{"formula": "VNbN2", "sg": "P3m1", "case": "(11-20) surface, 7.8 Å film", "xc": "PBE", "density of states within about 0.2 eV of the Fermi level [states/eV per atom]": 0.555}
{"formula": "Hf3TiS8", "sg": "P2/m", "case": "sheet, 2 layers", "xc": "rev-vdW-DF2", "cleavage energy [J/m2]": 0.35}
{"formula": "monoclinic ordered Mg0.8Zn0.2O", "sg": "C2/m", "case": "(1 0 0) face, d_slab = 4.3 Å", "xc": "PBEsol", "electron affinity [eV]": 3.84}
{"formula": "tetragonal W3Nb2", "sg": "I4/mmm", "case": "neutral vacant W site (Va_W) (next to 8 W), W-rich environment, 25 atoms per supercell", "xc": "rev-vdW-DF2", "remark": "doubtful: it includes the strain energy of another functional's geometry", "formation energy [eV]": 4.72}
{"formula": "orthorhombic Al2GaSb3", "sg": "Imm2", "case": "(0 1 0) face, d_slab = 19.6 Å", "xc": "r2SCAN", "ionization energy [eV]": 4.92}
{"formula": "trigonal CSi2", "sg": "P-3m1", "case": "(10-10) face, d_slab = 5.5 Å", "xc": "rev-vdW-DF2", "remark": "doubtful: it includes the strain energy of another functional's geometry", "surface energy [J/m2]": 1.53}
{"formula": "rhombohedral Si2CGe", "sg": "R3m", "case": "(11-20) face, d_slab = 5.1 Å", "xc": "PBEsol", "work function [eV]": 4.82}
{"formula": "trigonal AlIn2NSb2", "sg": "P3m1", "case": "neutral vacant In site (Va_In) (3-fold site), supercell size: 24 atoms", "xc": "PBE", "density of states within about 0.4 eV of the Fermi level [states/eV per atom]": 0.308}
{"formula": "rhombohedral NiCoSi4", "sg": "R-3m", "case": "(11-20) face, d_slab = 3.8 Å", "xc": "LDA", "remark": "doubtful", "density of states within about 0.2 eV of the Fermi level [states/eV per atom]": 0.501}
{"formula": "hexagonal AlSrSi", "sg": "P-6m2", "case": "(11-20) face, d_slab = 8.5 Å", "xc": "PBEsol", "surface energy [J/m2]": 1.04}
{"formula": "tetragonal KCsH2F4", "sg": "I422", "case": "substitutional Ca impurity at the K site (Ca_K), 1 of 4 replaced", "xc": "PBEsol", "lattice constant a [Å]": 5.885, "lattice constant c [Å]": 7.583, "mean distance from the doped site to its 8 nearest neighbours [Å]": 2.401, "change in volume per atom [%]": 1.938}
{"formula": "cubic Ag6AsPO8", "sg": "P23", "xc": "PBE", "energy of mixing from Ag3PO4 and Ag3AsO4 in the P-43n structure [meV/atom]": 2.707}
{"formula": "orthorhombic VTa2C3", "sg": "Immm", "xc": "PBE", "remark": "doubtful: it includes the strain energy of another functional's geometry", "formation energy [eV/atom]": -0.54}
{"formula": "theta-Al2Cu", "sg": "I4/mcm", "case": "Li substituting for Cu, 1 in 8", "xc": "r2SCAN", "substitution energy [eV]": 0.67}
{"formula": "orthorhombic MoWNb", "sg": "Fmm2", "case": "(0 1 0) face, d_slab = 4.5 Å", "xc": "PBEsol", "work function [eV]": 4.57}
{"formula": "rhombohedral Sn2PbMgO6", "sg": "R3", "case": "substitutional N impurity at the O site (N_O) (3-fold site), 1 of 18 replaced", "xc": "PBEsol", "remark": "doubtful: it includes the strain energy of another functional's geometry", "substitution energy [eV]": 4.08}
{"formula": "Ti2GeSi3", "sg": "C2", "case": "(100) surface, 8.4 Å film", "xc": "r2SCAN", "remark": "doubtful: it includes the strain energy of another functional's geometry", "surface energy [J/m2]": 1.77}
{"formula": "β-BiI", "sg": "C2/m", "xc": "r2SCAN+D3(BJ)", "calculated widest gap near the Fermi level [eV]": 0.986, "calculated gap between filled and empty levels [eV]": 0.986, "lab value": "band gap = 0.14 eV (ARPES on cleaved)"}
{"formula": "monoclinic AlGa5SbAs5", "sg": "P2", "xc": "LDA", "remark": "doubtful: it includes the strain energy of another functional's geometry", "energy of mixing from Ga5AlSb6 and Ga5AlAs6 in the C222 structure [meV/atom]": 10.61}
{"formula": "rock-salt CdS", "case": "(0 0 1) face, d_slab = 8.1 Å", "xc": "PBEsol", "mean distance to the nearest neighbour [Å]": 2.651, "distance between the film's outermost nuclei [Å]": 5.464, "shortest distance between two atoms [Å]": 2.605}
{"formula": "γ-CuI", "sg": "F-43m", "case": "neutral Cu-on-I antisite, 32-atom cell", "xc": "AM05", "calculated widest gap near the Fermi level [eV]": 1.489, "calculated gap between filled and empty levels [eV]": 1.489, "lab value": "undoped CuI (sphalerite, F-43m): band gap = 3.06 eV (298 K)"}
{"formula": "quartz-type GeO2", "xc": "PBE0@PBE", "calculated band gap [eV]": 6.14, "lab value": "band gap = 6.6 eV (hexagonal, quartz type)"}
{"formula": "tetragonal ZnCdMg2O4", "sg": "P4/mmm", "case": "neutral Cd-on-Zn antisite defect (Cd_Zn), 32-atom host supercell, chemical potentials taken from the elemental phases", "xc": "SevenNet-0 (machine-learned potential)", "formation energy [eV]": 0.64}
{"formula": "trigonal ordered WS1.5Te0.5", "sg": "P-3m1", "case": "substitutional In impurity at the W site (In_W) (next to 6 S), x_In = 25%", "xc": "PBE+D3(BJ)", "remark": "doubtful", "net spin moment of the cell [μB]": 0.144, "largest spin moment on one atom [μB]": 0.041}